Simulation summary

The (0 2 1) surface plane of ordered Ga0.75Al0.25 (space group Cmmm) (Ga3Al termination above Ga3Al) was studied in r2SCAN, where its WF equals 4.1 eV.

Within r2SCAN with HSE06 band edges, a N_O center in α-B6O (remark: further charges may be stable) is found to have a N_unpaired (q = 0) of 1 and a N_unpaired (q = -1) of 0.00.

A V_Sb center in ordered Ga0.8Al0.2Sb (space group R3m) (site 3a at 0 0 0.25) was studied in HSE06, where its (+/-) defect level above the top of the valence band equals 0.47 eV, its (+/-) defect level below the bottom of the conduction band equals 0.50 eV, its (-/2-) defect level above the top of the valence band equals 0.49 eV, its (-/2-) defect level below the bottom of the conduction band equals 0.47 eV, its (2-/3-) defect level above the top of the valence band equals 0.51 eV and its (2-/3-) defect level below the bottom of the conduction band equals 0.46 eV.

Within r2SCAN+rVV10, alpha-GeTe is found to have a cell volume per atom of 27 Å³/atom. Experiment gives GeTe (Fm-3m) a volume of 27.27 Å³/atom (diffraction).

The (1 1 0) surface plane of vasilite (Pd16S7) (Pd4S3 termination above Pd) was studied in r2SCAN, where its WF equals 5.4 eV.

A V_Cd center in ordered Mg0.5Cd0.5Te (space group R3m) was studied in r2SCAN+rVV10 with HSE06 band edges (remark: further charges may be stable), where its ZPL position for electron capture by a center of charge -1 equals 1.07 eV, its structural relaxation energy after a defect of charge -1 captures an electron equals 0.35 eV, its mean energy of the phonons coupled to electron capture by a center of charge -1 equals 23 meV, its Huang–Rhys factor S (lower bound, electron capture, q = -1) equals 15.1, its classical electron capture barrier for charge state -1 equals 0.37 eV and its free-to-bound emission peak (radiative electron capture, initial q = -1) equals 0.72 eV.

The (0 0 1) surface plane of α-PbO2-type F2Zn (F termination above Zn) was studied in r2SCAN, where its displacement of surface fluorine atoms away from the middle of the slab equals -0.06 angstrom.

The (10-11) surface plane of Y2Zn2Zr3 (space group R3m) (Zn termination above Y) was studied in r2SCAN, where its WF equals 3.4 eV.